Simulation summary

We ran CHGNet 0.3.0+D3(BJ) (machine-learned potential) on Ba<sub>3</sub>Lu<sub>4</sub>O<sub>9</sub> (space group R3) (sheared by +0.75% between the [1-100] and [0001] axes) and found that its strain energy is 0.110 meV per atom and its shear stress is 0.289 GPa. When AgTi<sub>4</sub>SnC<sub>2</sub> (space group P-6m2) (at the lattice parameters of MgTi<sub>4</sub>SnC<sub>2</sub>) is calculated with DFT-HSE06, the calculated bandgap is 0.00 eV. When SiS<sub>2</sub> (silicon disulfide) (space group P4<sub>2</sub>/nmc) is calculated with DFT (LDA), the V/N is 19.8 Å³/atom. Measurements on SiS2 (I-42d) find a volume of 21.34 Å³/atom (diffraction). We ran DFT-r2SCAN on TiMoN<sub>2</sub> (space group I4<sub>1</sub>/amd) (at the lattice parameters of TiNbN<sub>2</sub>) and found that its calculated bandgap is 0.00 eV. When N (space group Cmcm) (+1.5% uniaxial strain along [010]) is calculated with vdW-DF-cx, the V/N is 18.0 Å³/atom. When Ta<sub>2</sub>Ni<sub>3</sub>Rh (space group R-3m) is calculated with DFT-HSE06 (remark: doubtful: the average over energy may be far from the value at the Fermi level itself, and can even change the other way), the density of states within about 0.2 eV of the Fermi energy is 0.910 states/eV per atom. When KSrRhH<sub>6</sub> (space group F-43m) ((110) biaxial strain, ε = +3%) is calculated with PET-OMAD-S (machine-learned potential), the V/N is 13.0 Å³/atom. We ran r2SCAN+SOC on YWF<sub>6</sub> (space group Fm-3m) and found that its E<sub>f</sub> is -3.08 eV per atom. We ran EAM (force field) on Ti<sub>4</sub>Fe (space group I4/m) (pressure: 12 GPa) and found that its lowest optical phonon frequency at Γ (imaginary shown as negative) is 163.1 cm-1. We ran DFT-r2SCAN on zinc blende titanium mononitride and found that its crystallographic density D<sub>x</sub> is 4.267 g/cm³, its mean nearest-neighbor separation is 1.985 Å, its lattice constant a is 4.584 Å and its shortest Ti nearest-neighbor distance is 1.985 Å. In experiments on TiN (Fm-3m), the density is 5.43 g/cm³ (theoretical density). When In<sub>3</sub>Ga<sub>2</sub>B<sub>2</sub>P<sub>7</sub> (space group R3m) is calculated with PET-OMAD-S (machine-learned potential), the lowest optical phonon frequency at Γ (imaginary shown as negative) is 34.78 cm-1. When Zr3CN2 (space group Immm) is calculated with DFT-PBEsol (remark: without LO-TO splitting), the top zone-centre optical mode is 582 cm-1. When Sr<sub>2</sub>AlAu (space group Amm2) is calculated with MS-B86bl (remark: doubtful: it includes the strain energy of another functional's geometry), the E<sub>f</sub> is -0.47 eV per atom. We ran DFT-PBEsol on 21R-SiC (space group R3m) (+2.4% uniaxial strain along [1-100]) (remark: without LO-TO splitting) and found that its top zone-centre optical mode is 930 cm-1. In experiments on unstrained SiC (3-layer polytype, F-43m), the highest zone-centre phonon is 795 cm⁻¹ (Raman). When SiSTe (space group R-3m) is calculated with r2SCAN+D3(BJ), the density of states within about 0.2 eV of the Fermi energy is 0.316 states/eV per atom. We ran DFT-r2SCAN on Al<sub>7</sub>Sn<sub>3</sub> (space group C2/m) and found that its lowest optical phonon frequency at Γ (imaginary shown as negative) is 33.09 cm-1. When ScPtAs (space group F-43m) is calculated with DFT-r2SCAN, the incompressibility is 130 GPa. When Mg<sub>2</sub>Hf<sub>2</sub>GeO<sub>8</sub> (space group C2) is calculated with sX-LDA, the calculated E<sub>g</sub> (direct) is 5.147 eV. We ran PET-OMat-S (machine-learned potential) on Sn4ZnPbS2Te4 (space group Cm) (remark: without LO-TO splitting) and found that its top zone-centre optical mode is 281 cm-1. When NaHS (sodium hydrogen sulfide) (space group I4mm) is calculated with DFT-PBEsol, the calculated E<sub>g</sub> (direct) is 2.520 eV. We ran optPBE-vdW on VMn3Sn2C2 (space group P3m1) and found that its V/N is 13.1 Å³/atom. We ran MACE-MPA-0 (machine-learned potential) on SrInN (space group P4/nmm) (remark: without LO-TO splitting) and found that its top zone-centre optical mode is 545 cm-1. When LaAg<sub>4</sub>Zn<sub>2</sub> (space group I4/mmm) (at the lattice parameters of LaAg<sub>4</sub>Al<sub>2</sub>) is calculated with DFT-r2SCAN, the phonon contribution to the basal-plane electrical resistivity at 300 K is 27.45 μΩ cm, the 300 K lattice-scattering resistivity along c is 22.33 μΩ cm, the total EPC strength λ is 0.546 and the mean free path of electrons at 300 K is 5.694 nm. We ran PBEsol+DMFT on MoAuAl (space group I4mm) and found that its largest local d moment surviving at long times in the paramagnet is 0.129 μ_B, its maximum equal-time d-shell moment is 1.764 μ_B and its quasiparticle mass renormalisation is 1.116.